Within r²SCAN, the monoclinic YSc$_5$N$_6$(100) surface [C2/m, monoclinic] (9.6 Å film) is found to have a VBM depth below vacuum of 3.38 eV.

Within HSE06@PBE, the (001) surface of PbF2 [P41212] (10.0 Å film) is found to have a VBM depth below vacuum of 7.44 eV.

Within PBE+D3(BJ), a two-dimensional structure of monoclinic As$_2$Se$_3$ [C2/m, monoclinic] (2 layers) is found to have a VBM depth below vacuum of 5.12 eV.

A two-dimensional structure of rhombohedral Bi$_2$Te$_3$ [R$\bar{3}$m, rhombohedral] (2 layers) was studied in AM05, where its VBM depth below vacuum equals 4.91 eV. Experimentally, Bi2Te3 (R-3m) has an ionisation energy of 5.3 eV (photoemission threshold).

A two-dimensional structure of orthorhombic SnSe [Pnma, orthorhombic] (4 layers) was studied in r2SCAN+rVV10, where its VBM depth below vacuum equals 4.58 eV. In the lab, SnSe (orthorhombic (GeS-type, Pnma)) shows an ionisation energy of 4.92 eV ((100) face, XPS secondary cut-off).

Within AM05, the (11-20) surface of InGa2AlAs4 [R3m] (6.2 Å film) is found to have a VBM depth below vacuum of 4.98 eV.

the rock-salt SrO(001) surface (10.4 Å film) was studied in HSE06@PBE, where its VBM depth below vacuum equals 4.83 eV.

Within r²SCAN, the (110) surface of Cs2BrI [P4/mmm] (15.5 Å film) is found to have a VBM depth below vacuum of 5.33 eV.

the cubic GaSb(001) surface [Pa$\bar{3}$, cubic] (3.8 Å film) was studied in LDA, where its VBM depth below vacuum equals 5.18 eV. In experiments on GaSb (F-43m), the ionisation energy is 4.91 eV.

A two-dimensional structure of CdI2-type GeI$_2$ (2 layers) was studied in PBE0@PBE, where its VBM depth below vacuum equals 6.56 eV.

Within HSE06@PBE, the trigonal MgHgZn$_2$S$_4$(11$\bar{2}$0) surface [P3m1, trigonal] (3.9 Å film) is found to have a VBM depth below vacuum of 6.90 eV.

Within LAK, the (110) surface of SnGe5 [C2/m] (7.9 Å film, hydrogen-capped) is found to have a VBM depth below vacuum of 5.03 eV.

The (100) surface of In2GaP3 [I-4m2] (8.1 Å film) was studied in HSE06@PBE, where its VBM depth below vacuum equals 5.60 eV.

the monoclinic CsGeBr$_2$Cl(010) surface [Cm, monoclinic] (12.0 Å film) was studied in PBE+D3(BJ), where its VBM depth below vacuum equals 5.76 eV.

Within HSE06@PBE, the rhombohedral LiNbS$_3$(11$\bar{2}$0) surface [R3c, rhombohedral] (9.5 Å film) is found to have a VBM depth below vacuum of 6.99 eV.

the tetragonal BaSrHfZrO$_6$(100) surface [I$\bar{4}$, tetragonal] (5.9 Å film) was studied in revTPSS, where its VBM depth below vacuum equals 4.95 eV.

Within MS2, the tetragonal Ga$_2$AlAs$_2$Sb(100) surface [I$\bar{4}$m2, tetragonal] (6.3 Å film) is found to have a VBM depth below vacuum of 4.95 eV.

The (010) surface of AgTlTe [Pnma] (4.9 Å film) was studied in HSE06@PBE (remark: doubtful: the cells may differ in a second way, such as a distortion that only some of them made, so their differences needn't come from the stated change), where its VBM depth below vacuum equals 4.17 eV.

A sheet of alpha-Hg2MoO4 [C2/c] (1 layer) was studied in rev-vdW-DF2, where its VBM depth below vacuum equals 7.25 eV.

the WZ InP(11$\bar{2}$0) surface (10.4 Å film) was studied in r2SCAN+SOC, where its VBM depth below vacuum equals 5.51 eV. In experiments on InP (F-43m), the ionisation energy is 5.7 eV (photoemission threshold).

the orthorhombic SiO$_2$(010) surface [Pna2$_1$, orthorhombic] (10.6 Å film) was studied in PBEsol, where its VBM depth below vacuum equals 8.01 eV. In experiments on SiO2 (amorphous), the ionisation energy is 9.4 eV.

the rhombohedral Sr$_2$OS(11$\bar{2}$0) surface [R$\bar{3}$m, rhombohedral] (5.9 Å film) was studied in PBEsol, where its VBM depth below vacuum equals 3.88 eV.

Within HSE06@PBE, a two-dimensional structure of rhombohedral WSSe [R3m, rhombohedral] (2 layers) (remark: doubtful) is found to have a VBM depth below vacuum of 5.88 eV.

Within PBEsol, the (010) surface of brookite TiO2 [Pbca] (13.8 Å film) is found to have a VBM depth below vacuum of 7.79 eV. Experimentally, TiO2 (phase not stated) has an ionisation energy of 7.3 eV.